Computed values

hexagonal Ir3Ru3SrAs4 (space group P-6m2, No. 187); GGA-PBE; magnetic moment per atom: 0.00 μ_B/atom
monoclinic NbSrNa3O5 (space group C2/m, No. 12); r2SCAN+rVV10; magnetic moment per atom: 0.00 μ_B/atom
trigonal ScKRb2As2O6 (space group P-3m1, No. 164); r²SCAN; magnetic moment per atom: 0.00 μ_B/atom
As2O3 (space group Cc); r2SCAN+rVV10; average volume per atom: 15.9 Å^3/atom; vs measured: As2O3 (P21/c): volume 15.30 Å³/atom (diffraction)
tetragonal Ir3La2Si3 (space group I-4m2, No. 119); GGA-PBE; G: 53.1 GPa; Young's modulus (Y): 142 GPa
monoclinic Lu4Li2O7 (space group C2/c, No. 15); r²SCAN; average volume per atom: 12.6 Å^3/atom
trigonal GaCuBaH6 (space group P3m1, No. 156); r²SCAN; average volume per atom: 13.0 Å^3/atom
orthorhombic MoTiAlO6 (space group Cmmm, No. 65); r²SCAN; G: 130 GPa; Young's modulus (Y): 333 GPa
hexagonal Ni3GdB2 (space group P6/mmm, No. 191); r²SCAN; incompressibility: 195 GPa
cubic TlRb2AsI6 (space group Fm-3m, No. 225); r²SCAN; average volume per atom: 45.6 Å^3/atom
ThCuGa (space group P63mc); r²SCAN; enthalpy of formation: -0.47 eV per atom
tetragonal CoCaK2F6 (space group P4/mmm, No. 123); r2SCAN+U; maximum magnetic moment on an individual atom: 2.63 μB; net magnetization: 0.00 T; energy advantage of parallel spin alignment over the best alternative arrangement: -13 meV per magnetic atom